Computed values

[LAK] B-niobium pentoxide: average volume per atom = 12.6 Å^3/atom [measured: volume 11.91 Å³/atom (diffraction)]
[LDA] ordered Mg0.5Zn0.5Se (P63mc), at a pressure of 4 GPa: average volume per atom = 22.2 Å^3/atom
[SevenNet-l3i5 (machine-learned potential)] WMoC (I-4m2): average volume per atom = 12.6 Å^3/atom
[PET-OMat-S (machine-learned potential)] Sn6CuAu2Pd3 (P-3m1): average volume per atom = 21.4 Å^3/atom
[BLYP] 2H-gold: average volume per atom = 19.6 Å^3/atom [measured: volume 17.77 Å³/atom (diffraction)]
[PET-OMat-S (machine-learned potential)] VNbN2 (P-6), -3% isotropic strain within the (0001) plane: average volume per atom = 9.4 Å^3/atom
[PBEsol] cadmium metastannate (R32): average volume per atom = 13.0 Å^3/atom
[SevenNet-l3i5 (machine-learned potential)] Al2BiScO6 (R3), +2% isotropic strain within the (0001) plane: average volume per atom = 11.0 Å^3/atom
[PBE] TiSi3O8 (C2/m): average volume per atom = 8.8 Å^3/atom
[MACE-MPA-0 (machine-learned potential)] silica (C2/c), +1.6% isotropic strain within the (010) plane: average volume per atom = 16.4 Å^3/atom [measured: unstrained SiO2 (C2/c): volume 17.22 Å³/atom (diffraction)]
[r2SCAN] ordered Sc0.5Ga0.5N (R-3m): average volume per atom = 10.4 Å^3/atom
[PET-OMat-S (machine-learned potential)] ilmenite-type manganese metastannate: average volume per atom = 12.6 Å^3/atom [measured: volume 12.02 Å³/atom (diffraction)]
[PBE] NiWNbSi6 (I4mm): average volume per atom = 13.6 Å^3/atom
[r2SCAN] In4GeO8 (C2/m): average volume per atom = 13.3 Å^3/atom
[PET-MAD-S 1.6 (machine-learned potential)] WSiC2 (P63mc), -3.6% isotropic strain within the (10-10) plane: average volume per atom = 11.0 Å^3/atom
[LDA] ordered MoSe1.25S0.75 (Cm), uniaxially strained by +0.5% along [010]: average volume per atom = 18.7 Å^3/atom